Simulation summary

HSE06+BSE gives SrZnS2O8 in #164 a lowest direct exciton binding energy of 1.045 eV and a refractive index n at 589 nm with electron-hole interaction of 1.687.
r2SCAN+D3(BJ) predicts that 4H-GaSe has an a of 3.755 Å, a c-axis length of 32.19 Å, a density of 5.027 g/cc, a nearest-neighbor distance averaged over all atoms of 2.443 Å, a shortest center-to-vertex distance in the Se coordination polyhedron of 2.456 Å and a largest Se–ligand distance in the first coordination shell of 2.456 Å. Measurements on it find a = 3.755, c = 31.99 Å (4-layer polytype, crystal structure determination). Measurements on GaSe (hexagonal, layered) find a density of 5.03 g/cm³.
MACE-MPA-0 (machine-learned potential) predicts that In2MnCdF6 in #225 (remark: not the ground state) has an average volume per atom of 17.3 Å³ per atom.
MS1 predicts that L12-ordered Au3Cu ([110]–[001] shear strain: +2.4%) has a computed band-gap energy of 0.00 eV. Measurements on unstrained Au3Cu (ordered L1_2, Pm-3m) find a band gap of 0 eV (metallic, no gap).
r²SCAN gives CsCaSbBr6 in #149 (remark: without LO-TO splitting) an ω_max(Γ) of 214 cm-1.
LC-ωPBE gives AlBP2 in #31 (+2.25% [100] uniaxial strain, lateral dimensions fixed) a computed band-gap energy of 5.98 eV.
r2SCAN+rVV10 gives AgYGaSn in #47 a heat of formation of -0.47 eV/atom.
HSE06 predicts that KO in P42/mnm (remark: doubtful: two programs disagree under PBEsol) has an a of 5.934 Å.
r²SCAN predicts that Nb2Mn3Ge in R-3m (remark: without LO-TO splitting) has an ω_max(Γ) of 393 cm-1.
LDA gives SrCaMgAsSb in #36 a CBM effective mass of 0.28 m_e.
PBEsol predicts that Ag2PbSiS2Se2 in #42 (remark: without LO-TO splitting) has an ω_max(Γ) of 494 cm-1.
HSE06 gives MgCd2ZnO4 in R3m (+5.4% shear strain between [0001] and [11-20]) a computed smallest direct gap of 1.526 eV, a strain energy of 2.599 meV per atom and a shearing stress (τ) of 1.103 GPa.
PET-OMat-S (machine-learned potential) gives SrLiSb in #187 a stiffness matrix element C44 of 13.51 GPa, a ν_VRH of 0.226, a polycrystalline longitudinal elastic wave velocity v_l of 3.774 km/s, a polycrystalline shear wave velocity of 2.247 km/s and a Debye temperature (elastic) of 240.8 K.
HSE06 gives Mg2Zn3SSe4 in #160 (under biaxial strain of +0.8% in the (10-10) plane) a c-axis length of 50.41 Å, a density of 4.112 g/cc, a nearest-neighbor distance averaged over all atoms of 2.466 Å, a shortest center-to-vertex distance in the Zn coordination polyhedron of 2.358 Å, a largest Zn–ligand distance in the first coordination shell of 2.491 Å and a relative change in the (10-10) interplanar spacing of -0.682 %.
LDA predicts that Ta3TiW4 in #123 has a heat of formation of -0.07 eV/atom.
r²SCAN gives TiAuAl in #107 a DOS within ~0.2 eV of E_F of 0.497 states/eV per atom, an average electron speed at the Fermi level of 4.387 10⁵ m/s, a polarization-averaged intraband plasma energy of 4.244 eV, an in-plane Drude plasma frequency of 4.220 eV, an intraband plasma energy for polarisation parallel to the c axis of 4.292 eV and an orientationally averaged ρλ figure of merit of 13.48 10⁻¹⁶ Ω m².
PBEsol gives Mg4ZnS3Se2 in #160 (under biaxial strain of +1% in the (0001) plane) a lowest zone-center optical phonon frequency (negative if imaginary) of 35.31 cm-1, a direction-averaged optical dielectric constant of 4.839, a directionally averaged long-wavelength refractive index of 2.200 and a birefringence Δn (n_e − n_o) of -0.060.
PBEsol gives NaAuPbTe2 in #13 a Debye temperature (elastic) of 121.7 K.
r²SCAN gives Ti2CoAl3 in R-3m (at 2 GPa) an average volume per atom of 14.4 Å³ per atom.
r²SCAN gives Ca4MnFeN4 in #8 (remark: not the ground state) a total magnetic moment per atom of 0.50 μB/atom.
DD-PBE0 gives Cs2K3NaH4F2 in #5 ((001) plane strained biaxially by +1.5%, remaining dimensions unchanged) a computed smallest direct gap of 6.162 eV.
LDA gives LiInSi2O6 in #21 (remark: doubtful: it includes the strain energy of another functional's geometry) a heat of formation of -2.59 eV/atom.
PBEsol gives WAlO4 in #65 a heat of formation of -2.52 eV/atom.
r2SCAN+D3(BJ) gives Ti3Mo3IrAl in R3 a DOS within ~0.2 eV of E_F of 0.680 states/eV per atom.
PBEsol predicts that Ce2BiO2 in I4/mmm has a lowest zone-center optical phonon frequency (negative if imaginary) of 73.71 cm-1.
r²SCAN predicts that D022 VNi3 (uniaxial [001] strain of +1.6%) has an a of 3.471 Å, a c-axis length of 7.244 Å, a density of 8.639 g/cc, a nearest-neighbor distance averaged over all atoms of 2.454 Å, a shortest center-to-vertex distance in the Ni coordination polyhedron of 2.454 Å and a largest Ni–ligand distance in the first coordination shell of 2.508 Å. Measurements on unstrained VNi3 (I4/mmm) find a = 3.522, c = 7.184 Å (diffraction).
HSE06 gives delafossite AgInO2 in R-3m (-3% uniaxial strain along [11-20], other dimensions held) a nearest-neighbor distance averaged over all atoms of 2.091 Å, a shortest center-to-vertex distance in the O coordination polyhedron of 2.070 Å and a largest O–ligand distance in the first coordination shell of 2.178 Å.
GAM gives PdPtAu2Cu2In2 in #21 an average volume per atom of 17.1 Å³ per atom.
HSE06 predicts that CsIO3 in #31 has a lowest zone-center optical phonon frequency (negative if imaginary) of 36.65 cm-1.
r²SCAN predicts that TaZrCN in #25 has a DOS within ~0.2 eV of E_F of 0.231 states/eV per atom.
r²SCAN gives ScGaN2 in #166 (uniaxial [11-20] strain of +2.4%) a strain energy of 5.009 meV per atom and an applied uniaxial stress (σ > 0 for tension) of 6.251 GPa.
rVV10 predicts that Re3S5Te in #8 has a heat of formation of -0.30 eV/atom.